Calculated properties

## RbNb3O8 (P21/m)
HSE06 results
magnetic moment: 0.00 μB per atom

## Be4Te5Zn (I-4)
HSE06 results
calculated least direct gap: 3.28 eV
calculated band gap with spin-orbit coupling: 2.45 eV
density: 5.22 g/cm³
energy above competing phases: 10 meV/atom

## BrCl5Mg2Rb2 (P4/mmm)
evGW0 results
calculated band gap: 6.95 eV

## Fe6CoSb4 (P4/mmm)
r2SCAN results
magnetic moment: 1.66 μB per atom

## Hf2ZrO6 (P21/c)
r2SCAN results
formation energy: -3.78 eV per atom

## zinc orthoborate (Zn3(BO3)2) (P-1)
evGW0 from r2SCAN results
least direct gap by evGW0: 6.43 eV

## Mg2P4SiSn(110) slab (I-4)
r2SCAN results
surface energy: 0.85 J/m²

## Cd15Ge8P32PdSi8 (P-4)
r2SCANh results
magnetic moment: 0.00 μB per atom

## Al3SbTe3 (R3m)
r2SCAN+rVV10 results
volume: 30.5 Å³ per atom

## chalcopyrite magnesium silicon arsenide(110) slab (I-42d), against: water
band alignment in G0W0 (on r2SCAN's bands) results
ionisation energy by G0W0: 6.03 eV
electron affinity by G0W0: 3.94 eV
margin for making hydrogen at pH 7 by G0W0: 0.09 eV
margin for making oxygen at pH 7 by G0W0: 0.77 eV
limiting margin for splitting neutral water by G0W0 at the most stable face: 0.09 eV

## Cu5NO5(001) slab (P-1)
r2SCAN+U+rVV10 results
surface energy: 0.07 J/m²

## BaZrN2 (P4/nmm)
HSE06 results
calculated band gap: 2.10 eV
measured: band gap 1.97 eV (polycrystal, optical absorption edge)

## Co3Hf2Nb (R-3m)
r2SCAN results
largest atomic moment: 0.97 μB
magnetisation: 0.00 T
size of the spin polarisation at Fermi level: 0.00 %
lead of parallel spins over the best other order: -10 meV per magnetic atom

## Al2F4S(112) slab (P42/n)
r2SCAN results
surface energy: 0.55 J/m²

## Cr4N5Zr(0001) slab (P63/mmc)
r2SCAN results
surface energy: 3.10 J/m²

## Ni26Pt6Ge30BSb (Pm), (011) surface, slab: large
r2SCAN results
adsorption energy of H2O by r2SCAN: -0.55 eV
adsorption energy of NH3 by r2SCAN: -1.31 eV
adsorption energy of H2O less that of NH3 by r2SCAN: 0.76 eV

## La2O3Y (P-3m1)
r2SCAN+rVV10 results
magnetic moment: 0.00 μB per atom

## Al5LiSb4Te2 (C2)
the study of doping limits (r2SCAN+rVV10, against HSE06's band edges) results
p-type doping limit above the valence-band top: 0.76 eV
n-type doping limit below the conduction-band bottom: 0.70 eV
lower doping limit: 0.70 eV

## wurtzite boron phosphide
r2SCAN results
density: 2.97 g/cm³
energy above competing phases: 14 meV/atom
cohesive energy: 5.26 eV/atom
measured: BP (F-43m): cohesive energy 984 kJ/mol (heats of formation); BP (cubic, F-43m): density 2.9 g/cm³ (298 K)

## Ag15Al16Se24S8Br (P1)
r2SCANh results
formation energy: -0.80 eV per atom

## BaGaN3TaY (P21/m)
r2SCAN results
formation energy: -1.35 eV per atom

## brownmillerite-type dicalcium aluminate
HSE06 results
calculated least direct gap: 5.34 eV
density: 3.50 g/cm³
energy above competing phases: 13 meV/atom
measured: density 3.481 g/cm³ (X-ray density)

## AuCs2H2 (P21/m)
r2SCAN+rVV10 results
magnetic moment: 0.00 μB per atom

## As6Co20Cs (Cm)
r2SCAN results
shear modulus: 25 GPa
Young's modulus: 65 GPa